{"compound": "MgSeO", "space_group": "P2₁3, #198", "method": "r2SCAN", "remark": "doubtful", "CBM effective mass [m_0]": 1.18}
{"compound": "TaMgN₂", "space_group": "P4/mmm, #123", "method": "LDA (VWN)", "average DOS within approximately ±0.2 eV of the Fermi level [states/eV per atom]": 0.181, "average v_F [10⁵ m/s]": 9.376}
{"compound": "Al5AsSb4", "space_group": "R3m", "system": "+2% uniaxial strain along [1-100]", "method": "PET-OMat-S (machine-learned potential)", "remark": "without LO-TO splitting", "highest optical phonon frequency at Γ [1/cm]": 346}
{"compound": "RhSrAs", "space_group": "P6₃/mmc, #194", "method": "PET-OMat-S (machine-learned potential)", "volume per atom [A^3/atom]": 24}
{"compound": "Y3InO", "space_group": "Pm-3m", "method": "LDA", "average DOS within approximately ±0.4 eV of the Fermi level [states/eV per atom]": 0.557}
{"compound": "AgAsCO", "space_group": "P2₁/m, #11", "method": "r2SCAN+D3(BJ)", "remark": "doubtful", "lattice parameter c [angstrom]": 6.234}
{"compound": "Zr₂C", "space_group": "P3̄1m, #162", "method": "HSE06", "average DOS within approximately ±0.2 eV of the Fermi level [states/eV per atom]": 0.740}
{"compound": "NiCuBa₂Ge₆", "space_group": "Amm2, #38", "method": "MACE-MPA-0 (machine-learned potential)", "lowest optical phonon frequency at Γ (imaginary shown as negative) [1/cm]": 66.27}
{"compound": "ZnBeTeS", "space_group": "Cm, #8", "method": "r2SCAN", "remark": "doubtful", "hole conductivity effective mass (directional harmonic mean) [m_0]": 0.342}
{"compound": "SnMo₃S₇Se", "space_group": "P3m1, #156", "method": "vdW-DF-cx", "volume per atom [A^3/atom]": 19}
{"compound": "tetragonal SiS₂", "space_group": "I4̄2d, #122", "system": "uniaxial ε_[100] = +1%, ε_⊥ = 0", "method": "r2SCAN", "remark": "without LO-TO splitting", "highest optical phonon frequency at Γ [1/cm]": 545, "experimental value": "unstrained SiS2 (bulk chain structure of edge-sharing tetrahedra, Ibam): highest zone-centre phonon 630 cm⁻¹ (Raman)"}
{"compound": "Zn₅Fe", "space_group": "R32, #155", "method": "HSE06", "remark": "not the ground state; without LO-TO splitting", "highest optical phonon frequency at Γ [1/cm]": 204}
{"compound": "CdSnSe₂", "space_group": "P4̄m2, #115", "method": "PBEsol", "enthalpy of formation [eV/atom]": -0.3}
{"compound": "InMo", "space_group": "P2₁/m, #11", "method": "PBEsol+DMFT", "largest long-lived d-shell local moment in the paramagnetic state [Bohr magnetons]": 0.126, "instantaneous d-shell moment (maximum over sites) [Bohr magnetons]": 1.784, "effective mass enhancement": 1.128}
{"compound": "Hg₃Cd₂MgTe₆", "space_group": "P3m1, #156", "method": "r2SCAN+rVV10+SOC", "enthalpy of formation [eV/atom]": -0.4}
{"compound": "ordered Si₀.₅Ge₀.₅Cl₂", "space_group": "Pmn2₁, #31", "method": "rev-vdW-DF2", "mixing enthalpy with respect to Pnma SiCl₂ and Pnma GeCl₂ [meV atom⁻¹]": 4.912}